Computed values

O5 Ru1 W1 [Pmma] by PET-OMat-S (machine-learned potential) → volume 11.8 Å³/atom
Mo2 Nb1 [P-3m1] by PET-OMAD-S (machine-learned potential) → volume 16.0 Å³/atom
bcc cobalt by PBE → volume 11.1 Å³/atom [expt.: Co (Fm-3m): volume 11.17 Å³/atom (diffraction)]
cesium hexachlorotitanate [Fm-3m], 6 GPa by PBEsol → volume 23.3 Å³/atom [expt.: Cs2TiCl6 (Fm-3m) at ambient pressure: volume 29.64 Å³/atom (diffraction)]
Bi2 O8 Sb1 Ta1 [Cm], -0.75% (010) biaxial strain by PBEsol → volume 13.4 Å³/atom
Al1 N5 Sc2 Y2 [R3m], +1.5% (0001) biaxial strain by PBEsol → volume 12.1 Å³/atom
Ge1 S4 Sc2 [I-4m2] by LDA → volume 19.3 Å³/atom
Ag1 Au1 Sc2 [Fm-3m] by MACE-MPA-0 (machine-learned potential) → volume 20.1 Å³/atom
zinc metasilicate [C2/m], -0.75% strain applied along the [010] axis by PW91 → volume 9.8 Å³/atom [expt.: unstrained ZnSiO3 (C2/c): volume 11.05 Å³/atom (diffraction)]
PtZn [P63/mmc] by LDA → volume 15.8 Å³/atom [expt.: PtZn (P4/mmm): volume 14.40 Å³/atom (diffraction)]
Zr2Ti3N5 [R-3m], +1.5% biaxial strain in the (0001) plane by PBEsol → volume 10.5 Å³/atom
CaIn2SiGe [I4mm] by PBEsol → volume 23.5 Å³/atom
Ga3As2Sb [P3m1] by SevenNet-0+D3(BJ) (machine-learned potential) → volume 24.6 Å³/atom
titanium orthosilicate [F-43m] by PBE → volume 21.1 Å³/atom
Al3 Ga2 N5 [I-4m2], 6 GPa by r2SCAN → volume 10.5 Å³/atom
Al1 Ga2 N4 Sc1 [P-42m] by MACE-MPA-0+D3(BJ) (machine-learned potential) → volume 11.8 Å³/atom